DFT results

monoclinic F5 O1 Sn2 [No. 12], P incorporated on the O sublattice (P_O), 1 in 4 by AM05 (remark: doubtful: it includes the strain energy of another functional's geometry) => substitution energy 4.53 eV
monoclinic Ni1 O4 W1 [No. 13], Pt incorporated on the Ni sublattice (Pt_Ni), 1 in 4 by HSE06 (remark: doubtful: the moment doesn't fit the electron count, so bands are partly filled on this k-mesh) => calculated widest gap near the Fermi level 2.012 eV, calculated gap between filled and empty levels 0.000 eV, net spin moment of the cell 5.5 μB, largest spin moment on one atom 1.712 μB [measured: Ni1 O4 W1 (P2/c): optical gap 3.0 eV (from a Tauc plot that assumes an indirect gap, at room temperature, by optical absorption, on a platelet of compacted powder)]